DFT results

Calculations on InGaAlAs<sub>2</sub>Sb (Pmn2<sub>1</sub>) (2 + 2 superlattice) with PET-OMat-S (machine-learned potential) yield a formation energy of -0.2 eV/atom.

Measurements on AgAlSe2 (I-42d) find a volume of 23.83 Å³/atom (diffraction). Calculations on chalcopyrite AgAlSe<sub>2</sub> with PET-OMAD-S (machine-learned potential) yield a volume of 24 Å³/atom.

Calculations on RbLaZr<sub>2</sub>O<sub>6</sub> (Amm2) with HSE06@PBE yield a calculated band gap of 5.2 eV.

With WC, we obtain for ZrTaN<sub>2</sub> (C2/m) a calculated band gap of 0.0 eV.

With PET-OMAD-S+D3(BJ) (machine-learned potential), we obtain for WMoSe<sub>2</sub>S<sub>2</sub> (P-6m2) (2 + 2 superlattice) a bulk modulus of 79 GPa.

Calculations on InBN<sub>2</sub> (P3m1) with PW91 yield a calculated band gap of 0.7 eV.

Calculations on a 2D slab of HgGeSe<sub>2</sub> (two layers, turned 180°, Se over Hg) with GGA-PBEsol (remark: doubtful) yield a work function of 5.6 eV.

With PET-MAD-S 1.6+D3(BJ) (machine-learned potential), we obtain for MgCdZn2S3Te (Pmm2) (1 + 1 superlattice) a shear modulus (Hill average) of 23.01 GPa, a Young's modulus (Hill average) of 61.38 GPa and a highest zone-centre vibration of the computed cell of 365.8 cm⁻¹.

Calculations on a 2D slab of HfS<sub>2</sub> (two layers, parallel, S over S) with PBE+D3(BJ) yield an electron affinity of 5.2 eV.

Calculations on H<sub>2</sub>Cd<sub>2</sub>O<sub>2</sub>BrCl (P3m1) (1 + 1 superlattice) with GGA-PBE yield a mean electron effective mass of 0.28 m_e.

With rev-vdW-DF2, we obtain for a sheet of SnBiSbS4 (two layers, turned 180°, S over S) (remark: doubtful) an electron affinity of 5.3 eV.

With LDA, we obtain for Ga<sub>2</sub>Al<sub>2</sub>AsP<sub>2</sub>Sb (Pm) (remark: doubtful: it includes the strain energy of another functional's geometry) a formation energy of -0.3 eV/atom.

With PBE+D3(BJ), we obtain for a 2D slab of VS<sub>2</sub> (two layers, turned 180°, S over a hollow) a lattice constant a of 3.139 Å, a mean distance to the nearest neighbour of 2.341 Å, a height between the outermost atoms of 8.674 Å and a spacing of the two layers' centres of 5.689 Å.

Calculations on Ni<sub>2</sub>SnBi (P-3m1) (2 + 2 superlattice) with MACE-MPA-0 (machine-learned potential) yield a shear modulus (Hill average) of 42.88 GPa, a Young's modulus (Hill average) of 111.2 GPa, a Poisson's ratio (Hill average) of 0.296, a longitudinal speed of sound in a polycrystal of 3.876 km/s, a transverse speed of sound in a polycrystal of 2.086 km/s and an elastic Debye temperature of 261.0 K.

Calculations on a 2D slab of BiSbSeTe<sub>2</sub> (two layers, parallel, Te over Se) with r2SCAN+rVV10 (remark: doubtful) yield an ionization energy of 5.0 eV.

With r2SCAN+rVV10, we obtain for a 2D slab of VPO<sub>3</sub> (two layers, parallel, O over a deeper O) (remark: doubtful: it includes the strain energy of another functional's geometry) a binding energy of the two layers of 1.704 J/m².

With PET-MAD-S 1.6 (machine-learned potential), we obtain for TaNbCN (P3m1) (3 + 3 superlattice) a volume of 11 Å³/atom.

With GGA-PBEsol, we obtain for CoNiSi<sub>4</sub> (P4/mmm) a density of states within about 0.4 eV of the Fermi level of 0.194 states/eV per atom.

Calculations on PbHfO<sub>3</sub> (P4mm) with r²SCAN (remark: doubtful: it includes the strain energy of another functional's geometry) yield a formation energy of -2.9 eV/atom.

With LDA, we obtain for MgSn2Br6 (P-31m) a mean electron effective mass of 0.34 m_e.

Calculations on ordered HgSe<sub>0.5</sub>Te<sub>0.5</sub> (P3m1) with GGA-PBE yield a lattice constant a of 4.572 Å, a lattice constant c of 7.488 Å, a density of 7.447 g/cm³, a mean distance to the nearest neighbour of 2.760 Å and a mean distance from Te to its 4 nearest neighbours of 2.852 Å.

Calculations on MgSeO (R3m) with GGA-PBEsol yield a formation energy of -1.2 eV/atom.

Calculations on ordered ZnSe<sub>0.5</sub>Te<sub>0.5</sub> (P3m1) with Stillinger-Weber (force field) yield a volume of 26 Å³/atom.

Calculations on a 2D slab of SnSeTe (two layers, parallel, Te over Se) with r2SCAN+D3(BJ) yield a density of states within about 0.2 eV of the Fermi level of 0.314 states/eV per atom.